Computed values

formula & space group & system & observed & theory & remark & result \\
\hline
magnesium zinc sulfide (MgZnS2) & R-3m, #166 & - & - & evGW0@PBEsol & - & theoretical bandgap 3.49 eV \\
hafnium titanium sulfide (HfTi2S6) & P-31m, #162 & under biaxial strain of -0.5% in the (0001) plane & - & rVV10 & - & volume per atom 20.5 Å^3/atom \\
Ta4SiCN2 & Pmm2, #25 & - & - & rMS-RPBEl & doubtful: the average over energy may be far from the value at the Fermi level itself, and can even change the other way & D(E) averaged from about 0.2 eV below to about 0.2 eV above E_F 0.314 states/eV per atom \\
barium strontium manganese oxide (Ba2SrMn2O8) & R-3m, #166 & (0001) in-plane biaxial strain of +1.5%, no out-of-plane cell relaxation & - & HSE12 & - & theoretical bandgap 4.04 eV \\
intermetallic Pd2CuZn & P-1, #2 & - & - & DFT-PBEsol & - & D(E) averaged from about 0.4 eV below to about 0.4 eV above E_F 0.449 states/eV per atom \\
NiAl4 & R-3m & - & - & HISS & - & D(E) averaged from about 0.2 eV below to about 0.2 eV above E_F 0.271 states/eV per atom \\
magnesium lanthanum silicide (Mg4LaSi3) & P4/mmm, #123 & - & - & DFT-PBEsol & without LO-TO splitting & ω_max(Γ) 452 cm^-1 \\
indium gallium aluminum arsenide (InGaAlAs3) & P3m1, #156 & - & - & DFT (LDA) & doubtful: it includes the strain energy of another functional's geometry & ΔH_f -0.33 eV atom⁻¹ \\
HfZrCu & P4/mmm & - & - & HSE12+SOC & doubtful: the average over energy may be far from the value at the Fermi level itself, and can even change the other way & D(E) averaged from about 0.2 eV below to about 0.2 eV above E_F 0.347 states/eV per atom \\
Ti3TaIr2 & Cmmm & - & - & DFT-HSE06 & doubtful: it includes the strain energy of another functional's geometry & ΔH_f -0.76 eV atom⁻¹ \\
baddeleyite-type TaNO & - & under biaxial strain of +1% in the (001) plane & unstrained TaNO (P21/c): smallest direct gap = 2.67 eV (powder, optical) & DD-r2SCANH & - & theoretical direct gap E_g,dir 3.416 eV \\
GaOCl & Pmmn, #59 & - & - & r2SCAN+D3(BJ) & - & lattice parameter along the a axis 3.245 Å; lattice parameter b 3.727 Å; unit-cell edge length c 7.900 Å; density 4.211 g cm⁻³; avg. NN distance r_NN 2.066 Å; mean bond length at the Ga site for 6-fold coordination 2.113 Å \\
MgO2 & Pa-3 & -4.5% biaxial strain in the (001) plane & - & DFT-HSE06 & without LO-TO splitting & ω_max(Γ) 1013 cm^-1 \\
Ga3AlAsP3 & Pmm2 & - & - & DFT (LDA) & - & volume per atom 20.4 Å^3/atom \\
zinc-blende BeSe & F-43m & -1.6% biaxial strain in the (110) plane & - & HSE06+BSE & - & BSE refractive index at 589 nm 2.638 \\
intermetallic V3Ru2Ir & C2/m, #12 & - & - & DFT-r2SCAN & without LO-TO splitting & ω_max(Γ) 255 cm^-1 \\
InAl2P2Sb & P3m1, #156 & - & - & DFT-PBEsol & - & Debye temperature (elastic) 291.7 K \\
BaLa3Pd & Pm-3m & - & - & DFT-PBEsol & - & Poisson's ratio (Voigt–Reuss–Hill average) 0.411; polycrystalline longitudinal elastic wave velocity v_l 2.780 km/s; S-wave velocity of the polycrystalline material 1.081 km/s; Debye temperature (elastic) 107.6 K \\
NaBiS2 & R-3m & - & - & DFT-PBEsol & - & frequency of the lowest Γ-point optical mode (negative values denote imaginary frequencies) 92.14 cm^-1; mean high-frequency relative permittivity 8.637; static refractive index n(0) averaged over directions 2.939 \\
Ga2AlAsSb2 & I-4m2, #119 & -3% axial strain in the [110] direction & - & DFT-r2SCAN & - & theoretical bandgap 0.00 eV \\
TiSi3C4 & R3m, #160 & - & - & rev-vdW-DF2 & doubtful: it includes the strain energy of another functional's geometry & ΔH_f -0.20 eV atom⁻¹ \\
intermetallic TaV5 & P-3m1, #164 & - & - & DFT-PBEsol & - & volume per atom 13.8 Å^3/atom \\
AgBO2 & C2/m, #12 & - & - & G0W0+BSE & - & BSE refractive index at 589 nm 1.944 \\
molybdenum tungsten nitride (MoW3N4) & Amm2, #38 & - & - & DFT-PBEsol & - & ΔH_f -0.35 eV atom⁻¹ \\